DFT results

formula; symmetry; case; theory; remark; result; observed
CaB2HfO6; R-3c; -; r²SCAN+rVV10; -; theoretical smallest direct gap 5.744 eV; -
YPd2Sn; Fm-3m; at 7.5 GPa; r2SCAN; -; phonon-limited resistivity at 300 K 65.2 μΩ cm; YPd2Sn (Fm-3m) at ambient pressure: resistivity = 70.45 μΩ cm (polycrystal, 300 K, ac van der Pauw four-probe)
EuCa3Zn2; P4mm; -; HSE06; -; "elastic constant C13 15.98 GPa; elastic constant C33 35.17 GPa; elastic constant C44 17.58 GPa; largest spin moment on one atom 7.069 μB; Poisson's ratio (Hill average) 0.227; longitudinal speed of sound in a polycrystal 3.538 km/s"; -
tetragonal PtPdSi4; P4/mmm; -; r2SCAN; -; formation energy -0.28 eV per atom; -
chalcopyrite Ga0.5Al0.5As; -; -; revM06; -; theoretical band gap 3.32 eV; -
trigonal SrPbS2O8; P-3m1; -; PBEsol+D3(BJ); doubtful: it includes the strain energy of another functional's geometry; formation energy -1.90 eV per atom; -
cubic CoGe2; Fm-3m; -; HSE06; -; "density of states within about 0.2 eV of the Fermi level 0.356 states/eV per atom; mean Fermi velocity 8.051 10⁵ m/s"; -
HfZr3Ga4Sb4; I4mm; -; r2SCAN; -; "density of states within about 0.4 eV of the Fermi level 0.602 states/eV per atom; highest zone-centre vibration of the computed cell 219.5 cm⁻¹"; -
Cu2ZrSe3; C2/m; -; HSE06; -; formation energy -0.93 eV per atom; -
orthorhombic TiAl; Pmma; -; SevenNet-0 (machine-learned potential); -; volume 16.3 Å³ per atom; -
HfSnS4; P3m1; -; vdW-DF-C09; -; theoretical smallest direct gap 1.601 eV; -
trigonal ordered PbSe0.5Te0.5; P3m1; at 0.5 GPa; HSE06; -; theoretical smallest direct gap 1.257 eV; PbSe0.5Te0.5 (alloy, Fm-3m) at ambient pressure: band gap = 0.3 eV (300 K, optical gap)